First-principles data

Task: estimate the DFT (PBEsol) result for Mg2Pt [C2/c].
Answer: ρ(300 K) 9.4 μΩ cm

Task: estimate the DFT (PBEsol) result for NbGa3 [I4/mmm].
Answer: ρ(300 K) 24.2 μΩ cm

Task: estimate the r2SCAN meta-GGA result for P4 Pd2 Sr1 [I4/mmm] (remark: doubtful).
Answer: ρ(300 K) 71.0 μΩ cm

Q: What does r2SCAN meta-GGA give for palladium cobaltate [R3̄m] (lattice parameters set to RhPdO₂ values)?
A: The ρ(300 K) is 17.4 μΩ cm.
Experimentally, unstrained CoPdO2 (delafossite, R-3m) has a resistivity of 2.6 μΩ cm (in the basal plane, 300 K, transport).